Calculated properties

Crystal; Space group; Case; experiment; Method; Remark; Mean atomic volume [Å3/atom]
tetragonal Au3InSb2; #139; -; -; rev-vdW-DF2; -; 23.9
trigonal SSeZr; #156; -; -; DFT (LDA); -; 22.2
monoclinic ordered Na3InAs1.5P0.5; #8; -; -; DFT (LDA); -; 23.9
GaAlO2; R-3m; -; -; rev-vdW-DF2; -; 10.6
SnCl4; C2/c; at 3 GPa; -; rev-vdW-DF2; -; 25.0
Li4GaBr5; I4/m; -; -; DFT (r2SCAN); -; 23.1
tetragonal AuKO; #139; -; -; hybrid DFT (HSE06); -; 22.3
half-Heusler BiCuMg; -; P = 3 GPa; -; DFT (LDA); -; 20.0
monoclinic K2S3SeSnTh; #6; -; -; PET-MAD-S 1.6+D3(BJ) (machine-learned potential); -; 28.3
tetragonal Al2GaP3; #119; -; -; PET-OMat-S (machine-learned potential); -; 20.9
B1 CdO; -; -; volume = 12.95 Å³/atom (diffraction); DFT (LDA); -; 12.7
monoclinic Al6As4InSb3; #12; -; -; hybrid DFT (HSE06); -; 21.0
rutile O2Sn; #136; -; volume = 11.91 Å³/atom (diffraction); HSEsol; -; 11.8
rhombohedral ordered In0.375Ga0.625P0.25As0.75; #160; P = 1 GPa; -; hybrid DFT (HSE06); -; 24.0
monoclinic CGeSi10; #8; -; -; GFN1-xTB (tight binding); -; 20.2
tetragonal AuSn2Zr; #123; -; -; DFT (r2SCAN); -; 21.3
monoclinic Ge2SSeSnTe; #8; -; -; HISS; doubtful: it relaxed to a cell whose proportions differ from the given one's by over 8%; 26.2
wurtzite OZn; #186; +1% [11-20] uniaxial strain; unstrained OZn (P63mc): volume = 11.90 Å³/atom (293 K, diffraction); Tersoff (force field); -; 11.8
monoclinic MgO6Sr2Te; #12; -; -; hybrid DFT (HSE06); -; 12.4
Li2LuYSe4; P2/m; -; -; DFT (r2SCAN); -; 22.7
tetragonal IrNi2RuSi8; #123; -; -; DFT (LDA); -; 13.8
Sc2ZrIn; P4/mmm; -; -; hybrid DFT (HSE06); -; 23.2
tetragonal LaOsSi3; #107; -; -; DFT-PBEsol; -; 17.9
monoclinic Si2TaTi; #10; -; -; SG4; -; 15.1